DFT results

formula	symmetry	case	functional	electron-phonon coupling strength	experiment
V$_{2}$TcC	R$\bar{3}$m, #166	spin-orbit: if heavy	linear response in r2SCAN	0.67	-
Li$_{2}$Pd$_{2}$H$_{3}$	P4/mmm, #123	-	linear response in PBEsol	0.44	-
CaNiBN	P4/nmm, #129	spin-orbit: if heavy	linear response in r2SCAN	0.37	-
LaB$_{12}$	Fm$\bar{3}$m, #225	spin-orbit: if heavy	linear response in r2SCAN	0.26	-
Nb$_{5}$As$_{4}$	I4/m, #87	-	linear response in r2SCAN	0.32	-
PdV$_{2}$S$_{6}$	C2/m, #12	spin-orbit: if heavy	linear response in r2SCAN	0.19	-
MgSc$_{5}$S$_{6}$	P$\bar{3}$m1, #164	spin-orbit: if heavy	linear response in r2SCAN	0.72	-
RuB$_{2}$	R$\bar{3}$m, #166	spin-orbit: if heavy	linear response in r2SCAN	1.02	RuB2 (Pmmn): electron–phonon coupling constant = 0.37 (polycrystal, by McMillan's formula, McMillan formula)
Mo19Si5	Pmmm	spin-orbit: if heavy	linear response in r2SCAN	0.52	-
Nb5C4N	C2/m	-	linear response in PBEsol	0.94	-
Ti$_{3}$VMoC$_{5}$	R3m, #160	-	linear response in r2SCAN	0.66	-
Nb4CoGe	P4/mcc	spin-orbit: if heavy	linear response in r2SCAN	0.63	-
In4O	P-3m1	spin-orbit: if heavy	linear response in r2SCAN	0.95	-
Tm3S4	Cmmm	-	linear response in r2SCAN	0.26	-
PaZr$_{5}$N$_{6}$	C2/m, #12	-	linear response in r2SCAN	0.66	-
Tb$_{4}$CuAl$_{12}$	Im$\bar{3}$m, #229	-	linear response in r2SCAN	0.26	-
Nb$_{4}$C$_{3}$S$_{2}$	P$\bar{3}$m1, #164	spin-orbit: if heavy	linear response in r2SCAN	0.32	-
LiC5	Cmmm	-	linear response in PBEsol	0.35	-
Mo$_{7}$Tc	Im$\bar{3}$m, #229	spin-orbit: if heavy	linear response in r2SCAN	0.83	-
Mo$_{3}$Tc$_{2}$Si$_{3}$	Fmmm, #69	-	linear response in r2SCAN	0.84	-
Pd$_{12}$P$_{2}$H$_{5}$	P4mm, #99	-	linear response in PBEsol	0.47	-
TaNb$_{6}$Al	R$\bar{3}$m, #166	-	linear response in r2SCAN	0.98	-
Zr$_{2}$Mo$_{3}$Al	P6$_{3}$/mmc, #194	spin-orbit: if heavy	linear response in r2SCAN	0.54	-
Ti$_{8}$C$_{5}$	R$\bar{3}$m, #166	-	linear response in r2SCAN	0.18	-